Computed values

sodium hydroxide (NaOH) in Pbcm
functional: r2SCAN
formation enthalpy: -1.4 eV per atom
lab value: NaOH (rhombic, Cmcm): formation enthalpy = -425 kJ/mol (298 K)

TlWO3 in I41/a
functional: r2SCAN+U
net magnetic moment μ: 0.2 μB per atom

Ag2ScRuO5 in Cm
functional: r2SCAN
maximum local magnetic moment: 1.27 μB
magnetisation μ0M: 0.00 T
magnitude of the spin polarisation of the Fermi-level density of states: 38 %
energy change from FM to the most stable non-FM ordering: -163 meV per magnetic atom

phosphorus trifluoride (PF3) in P63
functional: diffusion Monte Carlo on cohesion (with LDA's fixed nodes)
cohesive energy E_coh from diffusion quantum Monte Carlo: 3.99 eV per atom

NaAsN2 in I-42d, (112) surface plane
functional: r2SCAN
remark: may be polar
surface formation energy: 1.9 J/m^2

WMoMn2 in Fm-3m
functional: r2SCAN
crystal density: 11.55 g cm⁻³
energy above the convex hull of competing phases: 259 meV atom⁻¹
cohesive energy (E_coh): 4.76 eV per atom
electronic DOS g(EF): 0.99 per eV per atom

BaRh2Ge2As4 in I4/mcm
functional: r2SCAN
crystal density: 7.27 g cm⁻³
energy above the convex hull of competing phases: 181 meV atom⁻¹
cohesive energy (E_coh): 4.05 eV per atom
electronic DOS g(EF): 0.16 per eV per atom

TiGeO4 in Cmmm
functional: r2SCAN+U
net magnetic moment μ: 0.0 μB per atom

RaSnWO6 in Pnma
functional: r2SCAN
formation enthalpy: -2.4 eV per atom

Pt3CTe in P-3
functional: r2SCAN+rVV10
mean atomic volume: 19 Å³/atom

CrCoGa4 in P4/mmm
functional: r2SCAN
mean atomic volume: 15 Å³/atom

Co2FeAl in Fm-3m
functional: PBEsol
maximum local magnetic moment: 2.70 μB
magnetisation μ0M: 1.29 T
magnitude of the spin polarisation of the Fermi-level density of states: 63 %
energy change from FM to the most stable non-FM ordering: 139 meV per magnetic atom
lab value: saturation magnetisation = 1.23 T (bulk); CoFe0.5Al0.5 (Pm-3m): ordered moment = 2.68 μB (film, 10 nm, for Fe, 300 K, XMCD sum rules)

Sr2ZnI6 in C2/m
functional: r2SCAN
formation enthalpy: -1.5 eV per atom

Fe6Zn in R-3m
functional: r2SCAN
crystal density: 7.90 g cm⁻³
energy above the convex hull of competing phases: 9 meV atom⁻¹
cohesive energy (E_coh): 4.21 eV per atom
electronic DOS g(EF): 0.64 per eV per atom

AlZr2Se6 in C2/m
functional: r2SCAN+rVV10
formation enthalpy: -1.3 eV per atom

LiMg2Si4N7 in P21
functional: HSE06
net magnetic moment μ: 0.0 μB per atom

2H-BaCoO3 in P63/mmc
functional: r2SCAN+U
mean atomic volume: 13 Å³/atom
lab value: BaCoO3 (P-6m2): volume = 13.11 Å³/atom (diffraction)

TiRu2O7 in C2221
functional: r2SCAN+rVV10
net magnetic moment μ: 0.0 μB per atom

Cr2P in Pnma, (112) surface
functional: PBEsol
WF: 4.4 eV

Ag2CdSiTe2Se2 in C2
functional: r2SCAN+rVV10
remark: the crystal is unstable
energy to release solid Se: 0.51 eV per Se atom

ferric oxide (Fe2O3) in C2/m
functional: r2SCAN+U+rVV10
crystal density: 4.89 g cm⁻³
energy above the convex hull of competing phases: 55 meV atom⁻¹
lab value: Fe2O3 (haematite, R-3c): density = 5.3 g/cm³ (specific gravity)

L12 Fe3Pd, j: 1.0, double counting: fixed, bands: pbesol, kelvin: 600
functional: PBEsol+DMFT at 600 K with J = 1 eV and a fixed double counting, paramagnetic
energy gap from paramagnetic DMFT: 0.0 eV
maximum persistent local moment μ_loc (one Cartesian component, paramagnetic DMFT): 2.61 μB
largest instantaneous local magnetic moment along one axis from DMFT: 2.83 μB

Pt2CuGa in I4/mmm
functional: r2SCAN
incompressibility: 214 GPa

MnRuIrBe in P4mm, (001) surface
functional: r2SCAN
surface formation energy: 2.5 J/m^2

GaTa3N6 in Cm
functional: r2SCAN
crystal density: 8.29 g cm⁻³
energy above the convex hull of competing phases: 169 meV atom⁻¹
cohesive energy (E_coh): 6.52 eV per atom

LiMoO2 in R-3m
functional: r2SCAN+U
stabilisation energy of the lowest-energy order found (collinear or non-collinear) with respect to the candidate's own magnetic order: 0.0 meV per magnetic atom
energy gain of noncollinear order at fixed geometry: 13.9 meV per magnetic atom
noncollinear stabilization energy relative to the most stable collinear configuration: 0.0 meV per magnetic atom
energy gain of noncoplanar order over the lowest coplanar or collinear state: 0.0 meV per magnetic atom
EFM − E_min (minimum over collinear and non-collinear orders): 228 meV per magnetic atom
net magnetization after relaxing the spin orientations: 0.00 T

WRe2Fe8Be4Si in P4/mmm
functional: r2SCAN
maximum local magnetic moment: 2.14 μB
magnetisation μ0M: 0.00 T
magnitude of the spin polarisation of the Fermi-level density of states: 0.00 %
energy change from FM to the most stable non-FM ordering: -34 meV per magnetic atom

SiB2CS2 in R3m
functional: a learned potential, on a structure that the potential relaxed and DFT didn't
mean atomic volume of the structure optimised with a machine-learned potential and not with DFT: 12.62 Å³/atom
energy of formation ΔEf from a machine-learned interatomic potential at the geometry optimized with that potential rather than DFT: -0.436 eV per atom
MLIP energy above competing phases (MLIP-relaxed structure, no DFT relaxation): 39 meV atom⁻¹

TaFe3Ir4Sb4 in P-43m
functional: r2SCAN
modulus of rigidity: 47 GPa
Young's modulus E: 128 GPa

Mn2MoO6 in P-1
functional: r2SCAN+U
calculated minimum direct band gap: 1.71 eV

NiAlO2 in C2/m
functional: r2SCAN
formation enthalpy: -2.2 eV per atom

RaAt2 in Fm-3m
functional: HSE06
calculated minimum direct band gap: 3.68 eV
calculated band gap in the presence of spin-orbit coupling: 2.71 eV